Computed values

Compound & Space group & Case & Theory & Remark & Result & experiment \\
\hline
Li$_{2}$CoMn$_{3}$O$_{8}$ & R3m & - & BLYP+U & - & magnetic moment 0.43 μB/atom & - \\
Cs$_{3}$ZnBr$_{5}$ & I4/mcm & - & PET-OMAD-S (machine-learned potential) & - & cell volume per atom 37.7 Å³/atom & - \\
β-quartz SiO$_{2}$ & - & - & PBE+D3 & - & electron effective mass 0.52 m_e & SiO2 (amorphous): electron mass 0.5 m_e (film, tunnelling effective mass, thermally grown thin oxide, Fowler-Nordheim tunnelling) \\
ordered AlAs$_{0.25}$Sb$_{0.75}$ & R3m & - & PET-OMat-S (machine-learned potential) & - & formation energy from the elements -0.20 eV atom⁻¹ & - \\
Ag2TaNbO6 & P4/m & - & MACE-MPA-0 (machine-learned potential) & - & c$_{44}$ 56.11 GPa; Poisson's ratio (Hill) 0.288; polycrystalline P-wave velocity 5.875 km s⁻¹; transverse sound velocity v$_{t}$ of the polycrystalline aggregate 3.205 km s⁻¹; θ$_{D}$^el 456.4 K & - \\
SnSSe & P6$_{3}$mc & - & PBE+D3(BJ) & - & volumetric mass density 5.559 g/cc; nearest-neighbor distance averaged over all atoms 2.709 angstrom; unit cell dimension a 3.719 angstrom; c lattice constant 11.46 angstrom; avg. NN distance at the Sn site (6 neighbors) 2.723 angstrom & - \\
BaCuZrO$_{4}$ & I4mm & - & PBE+U & doubtful & density of electronic states g(E) within roughly 0.2 eV on either side of the Fermi level 0.094 states/eV per atom & - \\
Mn$_{3}$CoF$_{8}$ & P$\bar{4}$ & - & PBE+U & - & cell volume per atom 12.0 Å³/atom & - \\
IrPdSi2 & Pmm2 & - & PET-OMat-S (machine-learned potential) & doubtful: it relaxed to a cell whose proportions differ from the given one's by over 8% & B$_{0}$ 182 GPa & - \\
Co2PdPtCu4 & P4mm & +1.5% biaxial strain in the (001) plane & PBE & - & cell volume per atom 12.8 Å³/atom & - \\
Zr$_{2}$SnPtSe$_{8}$ & - & sheet, uniaxial strain of +1.6% parallel to the shortest primitive vector & PBE & - & E$_{vac}$ − E$_{CBM}$ 5.08 eV & - \\
GaAl$_{5}$PAs$_{5}$ & Cm & - & r2SCAN & - & reciprocal of the direction-averaged inverse hole effective mass 0.256 m_e & - \\
SnCd$_{2}$Se$_{2}$Te & P3m1 & at a pressure of 4.5 GPa & PBEsol & - & cell volume per atom 23.5 Å³/atom & - \\
Ti$_{8}$Al$_{4}$CN$_{3}$ & P2/m & +3% (001) biaxial strain & PBEsol & - & theoretical VBM–CBM gap 0.00 eV & - \\
ordered Hf$_{0.25}$Zr$_{0.25}$Ti$_{0.5}$O$_{2}$ & Pm & - & PBE & - & cell volume per atom 11.8 Å³/atom & - \\
PdNiGe$_{2}$ & Pmn2$_{1}$ & [100] axis strained uniaxially by -0.5% & PET-MAD-S 1.6 (machine-learned potential) & - & E(ε) − E(0) 0.079 meV atom⁻¹; longitudinal stress in uniaxial tension (+) or compression (−) -0.337 GPa & - \\
Zr$_{2}$Ti$_{2}$NbN$_{5}$ & C2/m & -3% biaxial strain parallel to (001), zero out-of-plane strain & PBEsol & - & theoretical VBM–CBM gap 0.00 eV & - \\
Ti$_{3}$VO$_{8}$ & P$\bar{4}$m2 & [001] axis strained uniaxially by -3% & PBE & doubtful: the average over energy may be far from the value at the Fermi level itself, and can even change the other way & density of electronic states g(E) within roughly 0.4 eV on either side of the Fermi level 0.243 states/eV per atom; spin polarization near the Fermi level 85.31 % & - \\
ordered Zr$_{0.5}$Ti$_{0.5}$NbN$_{2}$ & R3m & - & r2SCAN & - & formation energy from the elements -1.56 eV atom⁻¹ & - \\
Sr3MgO4 & P4/mmm & on the lattice of Ca3MgO4 & r2SCAN & - & polycrystalline shear modulus in the Voigt-Reuss-Hill approximation 80.40 GPa; Hill-averaged Young's modulus 214.5 GPa; c$_{11}$ 321.0 GPa; c$_{12}$ 223.0 GPa; c$_{13}$ 100.2 GPa & - \\
Ag3As & Pmm2 & -1% biaxial strain in the (001) plane & r2SCAN & - & maximum first-shell As–neighbour separation r$_{max}$ 3.029 angstrom; perpendicular strain ε$_{⊥}$ along the (001) normal 1.453 % & - \\
ordered Hf$_{0.5}$Zr$_{0.5}$GeO$_{4}$ & I$\bar{4}$ & - & SevenNet-0+D3(BJ) (machine-learned potential) & - & frequency of the lowest Γ-point optical mode (negative values denote imaginary frequencies) 131.4 cm⁻¹ & - \\
Li4SrSe2Br2 & P4/mmm & - & PBEsol & - & electron effective mass 0.65 m_e & - \\
YCrO3 & Pnma & -2% biaxial strain in the (100) plane & PBEsol & not the ground state & largest local spin magnetic moment μ$_{spin}$ 2.970 μ_B & unstrained YCrO3 (orthorhombic perovskite, Pnma): ordered moment 2.45 μB (for Cr, 12 K, neutron powder diffraction) \\
ordered BaZr$_{0.5}$Ti$_{0.5}$O$_{3}$ & P4/mmm & [001] axis strained uniaxially by -0.8% & PBE & - & strain averaged over the two transverse directions 0.194 % & - \\
Sn3S4Se2 & P3m1 & +3.6% biaxial strain in the (0001) plane & LDA & doubtful: it includes the strain energy of another functional's geometry & E(ε) − E(0) 32.30 meV atom⁻¹ & - \\
NbMoN$_{2}$ & P6$_{3}$/mmc & - & PBE & - & formation energy from the elements -0.73 eV atom⁻¹ & - \\
cubic perovskite BaZrO$_{3}$ & - & [111] axis strained uniaxially by +1.6% & PET-OMAD-S (machine-learned potential) & - & E(ε) − E(0) 2.366 meV atom⁻¹; longitudinal stress in uniaxial tension (+) or compression (−) 3.227 GPa & - \\
ordered ZnSn$_{0.5}$Si$_{0.25}$Ge$_{0.25}$O$_{3}$ & R3 & - & RPBE & - & theoretical lowest direct band-gap energy E$_{dir}$ 1.536 eV & - \\
MgCdHgSe$_{3}$ & P3m1 & -0.8% (11$\bar{2}$0) biaxial strain & mBJ & - & electron effective mass 0.15 m_e & - \\
ordered Si$_{0.625}$Ge$_{0.375}$ & P$\bar{4}$3m & -1% (110) biaxial strain & PBEsol & doubtful: the gap is so narrow that the bands may be inverted & reciprocal of the direction-averaged inverse hole effective mass 0.179 m_e & - \\
ScAlTa$_{2}$O$_{8}$ & P2 & - & SevenNet-l3i5 (machine-learned potential) & - & frequency of the lowest Γ-point optical mode (negative values denote imaginary frequencies) 100.7 cm⁻¹ & - \\